DFT results

With optPBE-vdW, we obtain for a (11-20)-oriented film of potassium hexafluoroiridate(V) (~8 Å thick, indexed on the ordered crystal's axes) a largest atomic spin magnetic moment of 1.244 μ_B.
With DFT (r2SCAN), we obtain for a neutral Al antisite on the Co site (Al_Co) in AlCoTi2 (space group I4/mmm, #139) (supercell size: 32 atoms) (remark: doubtful) a largest atomic spin magnetic moment of 1.236 μ_B.
With MGGAC, we obtain for Cu2GeO4 (space group C2/c, #15) a largest atomic spin magnetic moment of 0.718 μ_B. Measurements on Cu2GeO4 (I41/amd) find an ordered moment of 0.89 μB (for Cu, 2 K, neutron powder diffraction).
Calculations on a sheet of CoO2 with hybrid DFT (HSE06) yield a largest atomic spin magnetic moment of 1.086 μ_B.
Calculations on the rubidium nickel tribromide (11-20) surface (space group P63/mmc, #194) (film thickness 7.2 Å) with r²SCAN+rVV10 (remark: not the ground state) yield a largest atomic spin magnetic moment of 1.555 μ_B.
Calculations on the NiO6SrTe (11-20) surface (space group P312, #149) (film thickness 5.0 Å) with SCAN+rVV10 yield a largest atomic spin magnetic moment of 0.937 μ_B.
Calculations on a (10-10)-oriented film of AlMn2O6 (~8 Å thick, indexed on the ordered crystal's axes) with hybrid DFT (HSE06) yield a largest atomic spin magnetic moment of 2.621 μ_B.
With DFT (PBEsol), we obtain for the Co4MoNb (10-10) surface (space group P-3m1, #164) (film thickness 8.1 Å) (remark: doubtful) a largest atomic spin magnetic moment of 1.033 μ_B.
With r²SCAN+SOC, we obtain for the CrFrSe2 (11-20) surface (space group R3m, #160) (film thickness 5.8 Å) a largest atomic spin magnetic moment of 3.388 μ_B and a highest atom-resolved orbital moment m_L in absolute value of 0.008 μ_B.
With DFT (PBEsol), we obtain for Au-site Co (Co_Au) (site 2 of 3) in Au4CuGa3La2 (space group P-4m2, #115) (1/16 substitution) (remark: doubtful) a largest atomic spin magnetic moment of 0.387 μ_B.
With vdW-DF2, we obtain for CoIr2Ru (space group I4/mmm, #139) (remark: doubtful: the cells may be in different spin or electronic states, so their differences needn't come from the stated change) a largest atomic spin magnetic moment of 0.000 μ_B.
With DFT (r2SCAN), we obtain for the FrTe2V (001) surface (space group C2/c, #15) (film thickness 8.5 Å) a largest atomic spin magnetic moment of 2.233 μ_B.
Calculations on Ge-site Ru (Ru_Ge) in cubic indium digermanate (1/8 substitution) with r²SCAN+rVV10 (remark: doubtful: differences from other cells or methods may come from unequal k-meshes, smearings or other settings) yield a largest atomic spin magnetic moment of 1.317 μ_B.
With DFT (PBEsol), we obtain for Ruddlesden-Popper Al2Gd2O7Sr a largest atomic spin magnetic moment of 6.852 μ_B.
With DFT (r2SCAN), we obtain for F6FrRu (space group R-3m, #166) a largest atomic spin magnetic moment of 1.839 μ_B.
With DFT (PBEsol), we obtain for the CrF4Na2 (010) surface (space group P21/c, #14) (film thickness 18.7 Å) a largest atomic spin magnetic moment of 3.165 μ_B.
With hybrid DFT (HSE06), we obtain for the Cl5Fr2MoO (100) surface (space group I4mm, #107) (film thickness 10.9 Å) a largest atomic spin magnetic moment of 0.484 μ_B.
With PBEsol+U, we obtain for β-iron(II) sulphate a largest atomic spin magnetic moment of 3.721 μ_B. Experiment gives FeSO4 (CrVO4 type, Cmcm) an ordered moment of 4.1 μB (for Fe).
With revPBE0, we obtain for a neutral Ag-on-Sb antisite in RbNaAgSb (space group P21/m) (32-atom cell) a largest atomic spin magnetic moment of 0.000 μ_B.
Calculations on ordered Mg0.5Zn1.5VO4 (space group R-3m, #166) with hybrid DFT (HSE06) yield a largest atomic spin magnetic moment of 1.107 μ_B.
With r²SCAN+D3(BJ)-ATM, we obtain for Ba2O9V3 (space group P21, #4) a largest atomic spin magnetic moment of 0.768 μ_B.
Calculations on In-site Zn (Zn_In) in Br5InSn2 (space group Fmmm, #69) (1/4 substitution) with r²SCAN0 yield a largest atomic spin magnetic moment of 0.444 μ_B.
With DFT (LDA), we obtain for manganese(II) tetraborate (space group Cmcm, #63) a largest atomic spin magnetic moment of 4.506 μ_B.
Calculations on Cs2MnBr6 (space group Fm-3m) with DFT (r2SCAN) yield a largest atomic spin magnetic moment of 3.269 μ_B.
With DFT (LDA), we obtain for Mg-site Zr (Zr_Mg) (3-fold site) in low-pressure magnesium boronitride (1/18 substitution) a largest atomic spin magnetic moment of 0.000 μ_B.
With DFT (LDA), we obtain for ordered VPtS1.5Se2.5 (space group Cm, #8) (remark: doubtful: the moment doesn't fit the electron count, so bands are partly filled on this k-mesh) a largest atomic spin magnetic moment of 0.927 μ_B.
Calculations on a neutral Cl monovacancy (V_Cl) (next to 2 Mg and 1 Mn) in Cl6MgMn2 (space group C2/m, #12) (supercell size: 36 atoms) with DFT (r2SCAN) (remark: not the ground state) yield a largest atomic spin magnetic moment of 4.562 μ_B.
With DFT (LDA), we obtain for A-type holmium sesquioxide (remark: not the ground state) a largest atomic spin magnetic moment of 3.838 μ_B.
With hybrid DFT (HSE06), we obtain for MnS6TiZr2 (space group R3, #146) (remark: doubtful) a largest atomic spin magnetic moment of 4.283 μ_B.
With DFT (r2SCAN), we obtain for C6Cs2FeN6Ni (space group Fm-3m, #225) a largest atomic spin magnetic moment of 1.713 μ_B.
With HISS, we obtain for the Ba2F2Fe2OSe2 (100) surface (space group I4/mmm, #139) (film thickness 4.1 Å) a largest atomic spin magnetic moment of 3.471 μ_B.
Calculations on a neutral Sn-on-I antisite in Cs2SnCl2I2 (space group I4/mmm) (35-atom cell) with DFT (r2SCAN) (remark: doubtful) yield a largest atomic spin magnetic moment of 0.868 μ_B.